DFT results

At the PBE level, AlInAsSb [Pmm2] shows a computed energy gap of 0.00 eV.

According to HSE06, a sheet of TiBr2 has a computed energy gap of 0.81 eV.

According to PBEsol, Ge₇Si [C2/m] has a computed energy gap of 0.18 eV.

At the PBE level, a freestanding sheet of MoWTe₄ shows a computed energy gap of 1.06 eV.

According to GW (G0W0 from PBE), wurtzite BeTe [P63mc] (+1.5% uniaxial strain along [11-20]) has a computed energy gap of 2.89 eV. In experiments on unstrained BeTe (F-43m), the band gap is 2.8 eV.

At the HSE06@PBE level, LaPb2NbO6 [Amm2] (+1.5% biaxial strain in the (001) plane, other dimensions held) shows a computed energy gap of 4.00 eV.

At the PBE+D3(BJ) level, Mo₂S₃Se [P3m1] (+3% biaxial strain in the (0001) plane) shows a computed energy gap of 0.27 eV. Experimentally, Mo2S3Se (alloy, P63/mmc) has an optical gap of 1.79 eV (1 layer, photoluminescence).

At the PBEsol level, Mn₅HgSe₂Te₄ [P3m1] shows a computed energy gap of 0.00 eV.

At the WC level, matlockite-type BaFCl (at 4.5 GPa) shows a computed energy gap of 5.13 eV.

According to r2SCAN, ZrNb2N3 [Immm] (+2.4% biaxial strain in the (100) plane) has a computed energy gap of 0.00 eV.

According to WC, a sheet of GeSe has a computed energy gap of 1.10 eV.

According to GW (G0W0 from LDA), rock-salt calcium sulfide [Fm3̄m] (at 0.5 GPa) has a computed energy gap of 4.19 eV. Measurements on CaS (Fm-3m) at ambient pressure find a band gap of 4.41 eV.

At the PBE level, Ge₅Si₉ [R3m] shows a computed energy gap of 0.52 eV.

According to PBEsol, ZnCdO₂ [P4̄m2] (at 4 GPa) has a computed energy gap of 0.00 eV.

At the PBE0@PBE level, Hf₂Mg₃O₇ [Cmc2₁] (+1.5% biaxial strain in the (001) plane) shows a computed energy gap of 6.67 eV.

According to LDA, TiSi2O6 [C222] has a computed energy gap of 4.33 eV.